Compound; Symmetry; Case; experiment; Method; Remark; Result
ilmenite-type magnesium metagermanate; -; -; a = 4.937, c = 13.741 Å (298 K, X-ray powder diffraction), density = 4.97 g/cm³ (ilmenite); DFT (PBEsol); -; "length of lattice vector a 4.962 Å; c-axis length 13.76 Å; ρ_calc 4.923 g/cc; mean nearest-neighbour distance 1.902 Å; mean Ge–neighbor distance (6 nearest neighbors) 1.916 Å"
delafossite CuInO2; R-3m; at 9 GPa; CuInO2 (R-3m) at ambient pressure: a = 3.292, c = 17.388 Å (diffraction); DFT (PBEsol); -; "length of lattice vector a 3.214 Å; c-axis length 17.24 Å; ρ_calc 6.794 g/cc; mean nearest-neighbour distance 1.886 Å; smallest first-neighbour distance of copper 1.800 Å; longest Cu–neighbour distance in the first coordination sphere 1.800 Å"
cesium silver bismuth chloride double perovskite; -; external pressure of 1 GPa; Cs2AgBiCl6 (Fm-3m) at ambient pressure: a = 10.775 Å (powder X-ray diffraction at room temperature); DFT (PBEsol); -; "length of lattice vector a 10.57 Å; ρ_calc 4.478 g/cc; mean nearest-neighbour distance 2.839 Å; smallest first-neighbour distance of cesium 3.736 Å; longest Cs–neighbour distance in the first coordination sphere 3.736 Å; volumetric strain -2.989 %"
tetragonal palladium oxide; -; -; a = 3.035, c = 5.325 Å (tetragonal), density = 8.3 g/cm³ (tetragonal, 298 K); DFT (PBEsol); -; "length of lattice vector a 3.043 Å; c-axis length 5.365 Å; ρ_calc 8.181 g/cc; mean nearest-neighbour distance 2.028 Å"
tetragonal MgGa2GeN4; I-4, No. 82; -; -; DFT (PBEsol); -; "length of lattice vector a 4.502 Å; c-axis length 9.095 Å; ρ_calc 5.267 g/cc; mean nearest-neighbour distance 1.919 Å"
diamond cubic silicon; Fd-3m, No. 227; -; a = 5.43 Å (face-centred cubic), density = 2.33 g/cm³ (cubic, 298 K); DFT (PBEsol); -; "length of lattice vector a 5.436 Å; ρ_calc 2.323 g/cc; mean nearest-neighbour distance 2.354 Å; mean Si–neighbor distance (4 nearest neighbors) 2.354 Å"
alpha-sodium molybdate; -; -; a = 9.12 Å (spinel), density = 3.6 g/cm³ (cubic, H1_1 type); DFT (PBEsol); -; "length of lattice vector a 9.090 Å; ρ_calc 3.643 g/cc; mean nearest-neighbour distance 1.951 Å"
NaNO2; Imm2; -1% biaxial strain in the (010) plane; NaNO2 (Imm2): a = 3.642, b = 5.375, c = 5.653 Å (diffraction, on the paper's own axes); r2SCAN meta-GGA; doubtful; "length of lattice vector a 3.423 Å; smallest first-neighbour distance of sodium 2.420 Å"
bcc niobium; -; -; a = 3.3 Å (293 K, X-ray diffraction), density = 8.57 g/cm³ (at STP); DFT (PBEsol); -; "length of lattice vector a 3.270 Å; ρ_calc 8.827 g/cc; mean nearest-neighbour distance 2.832 Å; mean Nb–neighbor distance (8 nearest neighbors) 2.832 Å"
PdTe2; P-3m1; at 2 GPa; "PdTe2 (Cd(OH)2 (C6) type, P-3m1) at ambient pressure: density = 8.3 g/cm³ (single crystal, X-ray density); PdTe2 (merenskyite, P-3m1) at ambient pressure: a = 4.037, c = 5.132 Å"; DFT (PBEsol); -; "length of lattice vector a 4.014 Å; c-axis length 4.998 Å; ρ_calc 8.610 g/cc; mean nearest-neighbour distance 2.685 Å; smallest first-neighbour distance of palladium 2.685 Å; longest Pd–neighbour distance in the first coordination sphere 2.685 Å"
TiNiGe half-Heusler; -; external pressure of 3 GPa; TiNiGe (NiTiSi type, Pnma) at ambient pressure: density = 7.11 g/cm³ (293 K, X-ray density, X-ray diffraction); DFT (PBEsol); -; "length of lattice vector a 5.558 Å; ρ_calc 6.931 g/cc; mean nearest-neighbour distance 2.407 Å; smallest first-neighbour distance of germanium 2.407 Å; longest Ge–neighbour distance in the first coordination sphere 2.407 Å; volumetric strain -1.774 %"
face-centered cubic platinum; -; external pressure of 20 GPa; "Pt (cubic, Fm-3m) at ambient pressure: density = 21.45 g/cm³ (293 K); Pt (fcc, Fm-3m) at ambient pressure: a = 3.923 Å (298 K, X-ray diffraction)"; DFT (PBEsol); -; "length of lattice vector a 3.841 Å; ρ_calc 22.86 g/cc; mean nearest-neighbour distance 2.716 Å; smallest first-neighbour distance of platinum 2.716 Å; longest Pt–neighbour distance in the first coordination sphere 2.716 Å; volumetric strain -5.749 %"